DFT results

compound & symmetry & case & theory & result & experiment \\
\hline
Zn4SSe3 & Cm & - & DFT-HSE06 & lattice parameter a 13.21 Å; unit-cell edge length b 3.982 Å; cell length c 6.897 Å; mass per unit volume 4.933 g cm⁻³; average distance from each atom to its closest neighbor 2.409 Å; lattice angle β of the conventional cell 100.0 ° & - \\
Ba$_3$NSn & P6$_3$/mmc & - & DFT-r2SCAN & lattice parameter a 7.703 Å; cell length c 6.713 Å; mass per unit volume 5.244 g cm⁻³; average distance from each atom to its closest neighbor 2.921 Å; minimum interatomic distance 2.688 Å & - \\
disilicon carbide & I-4m2 & As at the Si position (next to 4 C), 1/20 substitution & DFT-r2SCAN & lattice parameter a 3.318 Å; cell length c 14.38 Å; average nearest-neighbor distance at the 4-coordinate dopant site 2.015 Å; ΔV$_{atom}$/V$_{atom}$ 1.209 % & - \\
ErLiS$_2$ & R-3m & - & DFT-PBEsol & lattice parameter a 3.855 Å; cell length c 17.91 Å; mass per unit volume 5.149 g cm⁻³; average distance from each atom to its closest neighbor 2.678 Å; mean Er–neighbor distance (6 nearest neighbors) 2.685 Å & a = 3.875, c = 18.63 Å (α-NaFeO2 type, X-ray diffraction) \\
AuZr & P4/mmm & Li at the Au position, 1/16 substitution & DFT-r2SCAN & lattice parameter a 3.100 Å; cell length c 4.060 Å; average nearest-neighbor distance at the 12-coordinate dopant site 3.028 Å; ΔV$_{atom}$/V$_{atom}$ 0.273 % & - \\
tungsten digermanide & I4/mmm & Hf at the W position, 1/9 substitution & DFT-r2SCAN & lattice parameter a 3.338 Å; cell length c 8.247 Å; average nearest-neighbor distance at the 10-coordinate dopant site 2.765 Å; ΔV$_{atom}$/V$_{atom}$ 1.699 % & - \\
cubic CaSiO3 perovskite & Pm-3m & Ce substituting for Ca, 1 in 8 & DFT-PBEsol & lattice parameter a 3.604 Å; average nearest-neighbor distance at the 12-coordinate dopant site 2.562 Å; ΔV$_{atom}$/V$_{atom}$ 2.821 % & - \\
AgCNO & Cmcm & - & r2SCAN+D3(BJ) & lattice parameter a 3.693 Å; unit-cell edge length b 10.93 Å; cell length c 5.825 Å & a = 3.88, b = 10.752, c = 5.804 Å (crystal structure redetermination, on the paper's own axes) \\
Ir7Al & Fm-3m & Hg substituting for Al, 1 in 4 & DFT-r2SCAN & lattice parameter a 7.701 Å; average nearest-neighbor distance at the 12-coordinate dopant site 2.791 Å; ΔV$_{atom}$/V$_{atom}$ 1.231 % & - \\
orthorhombic silicon diselenide & - & Mn at the Si position, 1/12 substitution & r2SCAN+D3(BJ) & lattice parameter a 5.843 Å; unit-cell edge length b 9.766 Å; cell length c 5.869 Å; average nearest-neighbor distance at the 4-coordinate dopant site 2.345 Å; ΔV$_{atom}$/V$_{atom}$ -0.455 % & - \\
MgIn2Se4 & Fd-3m & - & DFT-r2SCAN & lattice parameter a 11.34 Å & - \\
KLiMgO$_2$ & C2/m & - & DFT-r2SCAN & lattice parameter a 10.81 Å; unit-cell edge length b 3.348 Å; cell length c 8.258 Å & - \\